First-principles data

At the DFT-PBEsol level, NbTi3C4 [P-43m] shows a DOS within ~0.2 eV of E_F of 0.397 states/eV per atom.
At the DFT-PBEsol level, Pt5W2Ta3 [P4/mmm] ((001) in-plane biaxial strain of -2.25%) shows a cell volume per atom of 15.1 Å³/atom.
At the SevenNet-l3i5 (machine-learned potential) level, Cu3Co5 [P-6m2] (+2.4% equibiaxial strain in (0001), other strain components zero) shows an E(ε) − E(0) of 16.52 meV atom⁻¹ and an average in-plane stress (tensile positive) of 9.522 GPa.
According to HSE06@PBE, a free-standing 2D crystal of HfSeO (both in-plane lattice constants changed by +1%) (remark: doubtful) has a CBM depth below vacuum of 1.88 eV.
At the optB86b-vdW level, ordered Sn0.75Si0.25C [P-43m] ((001) in-plane biaxial strain of +1.2%) shows a cell volume per atom of 14.8 Å³/atom.
At the GFN1-xTB (tight binding) level, ε-CoSi ((001) in-plane biaxial strain of -0.5%) (remark: without LO-TO splitting) shows a top zone-centre optical mode of 420 1/cm. In the lab, unstrained CoSi (P213) shows a highest zone-centre phonon of 420 cm⁻¹ (single crystal, infrared reflectivity).
According to r²SCAN+rVV10, TaNbCN [P3m1] (-2.4% biaxial strain in the (0001) plane) has a DOS within ~0.2 eV of E_F of 0.511 states/eV per atom.
According to DFT-PBE, corundum-type In2O3 [R-3c] (remark: doubtful) has a direction-averaged hole mass m_h (harmonic mean) of 3.342 m₀.
At the DFT (LDA) level, wurtzite AlSb [P63mc] (+0.75% biaxial strain in the (0001) plane) shows a direction-averaged hole mass m_h (harmonic mean) of 0.214 m₀, an E(ε) − E(0) of 1.180 meV atom⁻¹ and an average in-plane stress (tensile positive) of 0.909 GPa. In experiments on unstrained AlSb (F-43m), the hole mass is 0.4 m_e (mean value).
At the DFT-PBE level, GePb7 [P-43m] shows a formation energy of 0.27 eV/atom.
According to DFT-PBEsol, a free-standing 2D crystal of SnVSe4 (uniaxially strained in-plane by +2%, normal to a shortest lattice vector, remaining dimensions unchanged) (remark: doubtful) has a spin polarization ratio near the Fermi energy of 35.41 % and a maximum local spin moment of 0.686 Bohr magnetons.
According to PBE+D3, LiH2N [P42/ncm] has a theoretical band gap E_g of 3.51 eV.